compound & space group & system & theory & remark & result & experimental value \\
\hline
SnSi3 & Cmcm & - & LDA & - & volume 22.5 Å³/atom & - \\
lithium manganese(III) oxide (LiMnO$_2$) & Fddd & -1.5% (001) biaxial strain & GGA-PBEsol & - & magnetic moment 0.00 μB/atom & - \\
cubic cesium lead trichloride & - & - & r²SCAN+D3(BJ) & - & volume 35.7 Å³/atom & volume = 35.22 Å³/atom (diffraction) \\
ZrSn$_4$S$_{10}$ & P$\bar{3}$m1 & +1.6% (0001) biaxial strain & HSE06@PBE & - & calculated band gap 1.81 eV & - \\
Li$_3$VTe$_3$S & R3m & - & SevenNet-l3i5 (machine-learned potential) & - & shear modulus (Hill average) 2.76 GPa; Young's modulus (Hill average) 7.68 GPa; elastic constant C11 13.40 GPa; elastic constant C12 10.27 GPa; elastic constant C13 9.27 GPa; elastic constant C33 22.45 GPa & - \\
Ru$_4$IrCu$_3$Al$_6$ & Amm2 & +1.5% (001) biaxial strain & r²SCAN & - & volume 13.4 Å³/atom & - \\
ordered GeS$_{0.5}$Te$_{0.25}$Se$_{0.25}$ & Pm & - & rVV10 & - & lattice constant a 4.591 Å; lattice constant b 3.912 Å; lattice constant c 11.16 Å; density 4.651 g/cm³; mean distance to the nearest neighbour 2.532 Å; β of the conventional cell 90.14 ° & - \\
Ti$_4$CN$_3$ & C2/m & under uniaxial strain of +1.6% in the [100] direction & LDA & - & density of states within about 0.2 eV of the Fermi level 0.348 states/eV per atom; energy relative to the unstrained cell 3.570 meV/atom; uniaxial stress, positive in tension 7.717 GPa & - \\
Pt3Au & Cmmm & - & revPBE & - & calculated band gap 0.00 eV & - \\
ordered MoS$_{1.5}$Se$_{0.5}$ & P$\bar{3}$m1 & +1.5% shear, axes [1$\bar{1}$00] and [11$\bar{2}$0] & PBE+D3(BJ) & - & mean distance to the nearest neighbour 2.416 Å; shortest distance from Mo to its first shell of neighbours 2.393 Å; longest distance from Mo to its first shell of neighbours 2.521 Å & - \\
molybdenum ditelluride (MoTe$_2$) & - & two-dimensional (2D) nanosheet, uniaxially strained in-plane by +1.6%, normal to a shortest lattice vector & GGA-PBEsol & - & electron affinity 3.81 eV & - \\
CdCoTe$_2$ & Cm & - & GGA-PBEsol & - & magnetic moment 0.00 μB/atom & - \\
Ge$_2$BiGaTe$_5$ & P3m1 & - & r²SCAN & doubtful: it includes the strain energy of another functional's geometry & formation energy -0.10 eV/atom & - \\
cadmium(II) chloride (CdCl$_2$) & - & two-dimensional (2D) nanosheet & GGA-PBEsol & - & electron affinity 3.94 eV & - \\
2H-aluminium phosphide & - & +3% uniaxial deformation along [1$\bar{1}$00], cell otherwise fixed & PBE+D4 & - & calculated smallest direct gap 2.028 eV & unstrained AlP (F-43m): smallest direct gap = 3.6 eV (298 K, at zone centre) \\
NaFeO2 & C2/m & +2% uniaxial strain along [001] & r²SCAN & - & largest spin moment on one atom 4.073 μB & unstrained NaFeO2 (β, Pna21): ordered moment = 4.2 μB (for Fe, 290 K) \\